First-principles data

- C4H14Cl2N2OV (C2/c): r2SCAN+rVV10 mean atomic volume 9.7 A^3/atom; vs experiment: volume 10.23 Å³/atom (180 K, diffraction)
- Rh<sub>3</sub>Ca<sub>2</sub>O<sub>8</sub> (C2/m): DFT-r2SCAN mean atomic volume 12.7 A^3/atom
- Ag<sub>2</sub>Co<sub>2</sub>La<sub>7</sub> (Imm2): DFT-r2SCAN mean atomic volume 28.8 A^3/atom
- Pd<sub>12</sub>Sr<sub>2</sub>Sb<sub>7</sub> (P-3): DFT-r2SCAN mean atomic volume 20.1 A^3/atom
- In<sub>3</sub>LiF<sub>6</sub> (Fm-3m): DFT-r2SCAN mean atomic volume 14.7 A^3/atom
- vanadium(III) oxyfluoride (P2<sub>1</sub>/c): r2SCAN+U mean atomic volume 10.2 A^3/atom
- Pd<sub>6</sub>TiTe (P4/mmm): DFT-r2SCAN mean atomic volume 15.8 A^3/atom
- cadmium orthogermanate (Fddd): DFT-r2SCAN mean atomic volume 13.3 A^3/atom; vs experiment: Cd2GeO4 (Pnma): volume 13.54 Å³/atom (diffraction)
- Sn<sub>2</sub>Pt<sub>5</sub>Ca (Immm): DFT-r2SCAN mean atomic volume 19.3 A^3/atom
- potassium tetrafluoroaurate (I4/mcm): DFT-r2SCAN mean atomic volume 17.0 A^3/atom; vs experiment: volume 17.01 Å³/atom (diffraction)
- SnAg<sub>2</sub>RbCl<sub>8</sub> (P-1): r2SCAN+rVV10 mean atomic volume 26.0 A^3/atom
- CsMgScS3 (Cmcm): r2SCAN+rVV10 mean atomic volume 25.8 A^3/atom
- Fe2NiRuP2 (Pmc2_1): DFT-r2SCAN mean atomic volume 11.4 A^3/atom
- VRh2Cu (P4/mmm): DFT-r2SCAN mean atomic volume 13.1 A^3/atom
- BeBaCl<sub>4</sub> (P2<sub>1</sub>/m): r2SCAN+rVV10 mean atomic volume 27.5 A^3/atom
- Sn<sub>5</sub>Ni<sub>6</sub>Y<sub>3</sub> (Immm): DFT-r2SCAN mean atomic volume 18.2 A^3/atom
- Ga<sub>2</sub>ZnCu<sub>5</sub> (I4/mmm): DFT-r2SCAN mean atomic volume 12.5 A^3/atom
- Cu<sub>2</sub>Tl<sub>2</sub>RbF<sub>7</sub> (I4/mmm): r2SCAN+U mean atomic volume 15.6 A^3/atom
- Au<sub>6</sub>Ag<sub>2</sub>Ge (Cmmm): DFT-r2SCAN mean atomic volume 17.9 A^3/atom
- AlInRh<sub>4</sub>Sc<sub>2</sub> (P4/mmm): DFT-r2SCAN mean atomic volume 15.6 A^3/atom
- YLa<sub>2</sub>SrSe<sub>4</sub> (P2/m): r2SCAN+rVV10 mean atomic volume 27.3 A^3/atom
- Ga<sub>3</sub>MgCa<sub>2</sub> (Cm): DFT-r2SCAN mean atomic volume 22.6 A^3/atom
- La3Pd2Zn9 (Immm): DFT-r2SCAN mean atomic volume 19.1 A^3/atom
- Ag<sub>2</sub>Pd<sub>3</sub>Y<sub>3</sub> (P6<sub>3</sub>/mcm): DFT-r2SCAN mean atomic volume 21.5 A^3/atom
- AlCo<sub>4</sub>Sc<sub>5</sub> (P4/mmm): DFT-r2SCAN mean atomic volume 16.4 A^3/atom
- Pd<sub>4</sub>Ca<sub>2</sub>Sb<sub>3</sub> (Cmce): DFT-r2SCAN mean atomic volume 21.0 A^3/atom
- Ni<sub>9</sub>Hf<sub>2</sub>La (R-3m): DFT-r2SCAN mean atomic volume 13.6 A^3/atom
- W<sub>4</sub>NbTa<sub>4</sub> (I4/mmm): DFT-r2SCAN mean atomic volume 16.9 A^3/atom
- Sc6Ni5Ir (Cmmm): DFT-r2SCAN mean atomic volume 15.8 A^3/atom
- AgIrBa<sub>2</sub>N (P4/mmm): r2SCAN+rVV10 mean atomic volume 24.9 A^3/atom
- In<sub>5</sub>RhMg<sub>8</sub> (I-4): DFT-r2SCAN mean atomic volume 22.8 A^3/atom
- CrTc2O8 (C2/m): r2SCAN+rVV10 mean atomic volume 13.4 A^3/atom